{"formula": "orthorhombic IrAsTe", "sg": "Pmn21", "xc": "r2SCAN", "lattice constant a [Å]": 3.941, "b-axis length [Å]": 5.066, "c-axis length [Å]": 6.211, "density [g cm⁻³]": 10.57, "mean nearest-neighbour (NN) spacing [Å]": 2.532, "measured": "IrAsTe (pyrite type, Pa-3): density 11.19 g/cm³ (298 K, X-ray density)"}
{"formula": "orthorhombic Mn5Co", "sg": "Amm2", "xc": "RPA@r²SCAN", "ΔE_f [eV per atom]": 0.03}
{"formula": "orthorhombic CBrN", "sg": "Pmmn", "case": "at 1.5 GPa", "xc": "r²SCAN+D3(BJ)", "calculated electronic band gap [eV]": 5.17}
{"formula": "tetragonal Sr2CaPBi", "sg": "P4/mmm", "case": "at 6 GPa", "xc": "r²SCAN+D4", "V/N [Å³/atom]": 31.4}
{"formula": "triclinic Ga5NPAs3", "sg": "P1", "case": "P1 order with 45% unlike pairs", "xc": "r2SCAN", "m_h* (harmonic average over directions) [m_e]": 0.105, "total energy with respect to the Cm configuration with 42% unlike-atom pairs [meV atom⁻¹]": 2.042}
{"formula": "trigonal CrVMoN3", "sg": "P3m1", "xc": "SOGGA11", "remark": "doubtful", "V/N [Å³/atom]": 9.1}
{"formula": "orthorhombic As2S2Se", "sg": "Pnnm", "xc": "r2SCAN", "Debye temperature from elastic constants [K]": 290.4}
{"formula": "La2Pd3Au4", "sg": "Fmmm", "case": "-1% biaxial strain in the (100) plane", "xc": "PET-OMat-S (machine-learned potential)", "V/N [Å³/atom]": 20.2}
{"formula": "Ni2In3", "sg": "P-3m1", "case": "+1.5% uniaxial strain along [11-20]", "xc": "PBEsol", "near-Fermi-level density of states (DOS, window half-width ≈ 0.2 eV) [states/eV per atom]": 0.340, "energy relative to the unstrained structure [meV atom⁻¹]": 1.438, "σ_uniaxial (tensile > 0) [GPa]": 1.791}
{"formula": "tetragonal Ba2TaPbO6", "sg": "P4/mmm", "xc": "MACE-MPA-0 (machine-learned potential)", "C44 [GPa]": 40.30, "polycrystalline Poisson's ratio ν (Hill average)": 0.289, "v_L (polycrystal) [km/s]": 4.908, "polycrystalline transverse sound velocity [km/s]": 2.672, "Debye temperature from elastic constants [K]": 351.0}
{"formula": "rhombohedral MgScAu4Zn2", "sg": "R3m", "case": "R3m order with 75% unlike pairs", "xc": "MACE-MPA-0 (machine-learned potential)", "bulk modulus [GPa]": 94}
{"formula": "ZrTi2C3", "sg": "Immm", "case": "+1.2% shear strain between [100] and [001]", "xc": "PBEsol", "near-Fermi-level density of states (DOS, window half-width ≈ 0.2 eV) [states/eV per atom]": 0.153, "energy relative to the unstrained structure [meV atom⁻¹]": 0.984, "τ [GPa]": 2.416}
{"formula": "tetragonal Rh3Ga", "sg": "I4/mmm", "xc": "PBEsol", "near-Fermi-level density of states (DOS, window half-width ≈ 0.2 eV) [states/eV per atom]": 0.822, "average electron speed at the Fermi level [10⁵ m/s]": 2.249}
{"formula": "tetragonal IrAlO4", "sg": "I41md", "case": "at 7.5 GPa", "xc": "PBEsol", "V/N [Å³/atom]": 9.5}
{"formula": "tetragonal SbSiSe", "sg": "P4/nmm", "xc": "HSE06", "calculated electronic band gap [eV]": 0.00}
{"formula": "tetragonal La3Mn2O7", "sg": "I4/mmm", "xc": "r2SCAN", "near-Fermi-level density of states (DOS, window half-width ≈ 0.4 eV) [states/eV per atom]": 0.156, "spin polarization ratio near the Fermi energy [%]": 48.15}
{"formula": "rhombohedral Pd2PtNi3", "sg": "R-3m", "xc": "EAM (force field)", "minimum optical phonon frequency ω_min at the Γ point (imaginary modes negative) [cm⁻¹]": 68.99}
{"formula": "orthorhombic Ta7In", "sg": "Cmmm", "case": "at 3 GPa", "xc": "BLYP", "near-Fermi-level density of states (DOS, window half-width ≈ 0.2 eV) [states/eV per atom]": 0.782}
{"formula": "rhombohedral Mg2Zn5S5Se2", "sg": "R3m", "xc": "PET-OMat-S (machine-learned potential)", "remark": "without LO-TO splitting", "highest Γ-point phonon frequency [cm⁻¹]": 370}
{"formula": "SrAu2P2", "sg": "I4/mmm", "xc": "PET-OMat-S (machine-learned potential)", "remark": "without LO-TO splitting", "highest Γ-point phonon frequency [cm⁻¹]": 293}
{"formula": "orthorhombic GaB3N3P", "sg": "Amm2", "xc": "HSE06", "remark": "doubtful: it includes the strain energy of another functional's geometry", "ΔE_f [eV per atom]": -0.37}
{"formula": "hexagonal MnRuGe", "sg": "P63/mmc", "xc": "r2SCAN", "remark": "doubtful", "V/N [Å³/atom]": 14.1}
{"formula": "Al3Si5N9O", "sg": "Pbcm", "xc": "HSE06", "density [g cm⁻³]": 3.290, "mean nearest-neighbour (NN) spacing [Å]": 1.722, "lattice constant a [Å]": 4.711, "b-axis length [Å]": 15.82, "c-axis length [Å]": 9.844, "average distance from the Al site to its 6 nearest neighbors [Å]": 2.199}
{"formula": "monoclinic TiCo2PdSi4", "sg": "Pm", "xc": "SevenNet-0 (machine-learned potential)", "G_Hill [GPa]": 41.15, "aggregate Young's modulus Y (VRH) [GPa]": 113.7, "polycrystalline Poisson's ratio ν (Hill average)": 0.382, "v_L (polycrystal) [km/s]": 6.012, "polycrystalline transverse sound velocity [km/s]": 2.627, "Debye temperature from elastic constants [K]": 372.0}
{"formula": "monoclinic RbSc5Te8", "sg": "C2/m", "xc": "r²SCAN0", "calculated electronic band gap [eV]": 2.00}
{"formula": "orthorhombic Al2TiO5", "sg": "Pnnm", "case": "+1% biaxial strain in the (010) plane", "xc": "HSE06", "calculated smallest valence-to-conduction band gap at the same k-point [eV]": 5.612, "energy relative to the unstrained structure [meV atom⁻¹]": 1.931, "mean in-plane stress σ_∥ (positive = tensile) [GPa]": 2.870}
{"formula": "Pb2CdHgSe4", "sg": "I-42m", "xc": "r2SCAN", "electron effective mass [m_e]": 0.27}
{"formula": "tetragonal CsRb2AsO4", "sg": "I-42m", "xc": "HSE06", "density [g cm⁻³]": 4.096, "mean nearest-neighbour (NN) spacing [Å]": 2.170, "lattice constant a [Å]": 6.733, "c-axis length [Å]": 7.918, "average distance from the Rb site to its 4 nearest neighbors [Å]": 2.765}
{"formula": "orthorhombic CH4N2Se", "sg": "P21212", "xc": "HSE06+D3", "b-axis length [Å]": 7.871, "c-axis length [Å]": 5.707, "density [g cm⁻³]": 2.132, "mean nearest-neighbour (NN) spacing [Å]": 1.158, "shortest center-to-vertex distance in the H coordination polyhedron [Å]": 1.014, "d_max from H to its first coordination shell [Å]": 1.016}
{"formula": "alpha-V3S", "xc": "PET-OMAD-S (machine-learned potential)", "V/N [Å³/atom]": 12.2, "measured": "volume 12.86 Å³/atom (diffraction)"}
{"formula": "cubic CsPbBr3", "case": "+1% uniaxial strain along [110], other dimensions held", "xc": "LDA", "remark": "doubtful: the result may have an error that comes from the set-up or the analysis", "electron effective mass [m_e]": 0.19}
{"formula": "rhombohedral HgZn5S4Te2", "sg": "R3", "xc": "Stillinger-Weber (force field)", "remark": "without LO-TO splitting", "highest Γ-point phonon frequency [cm⁻¹]": 432}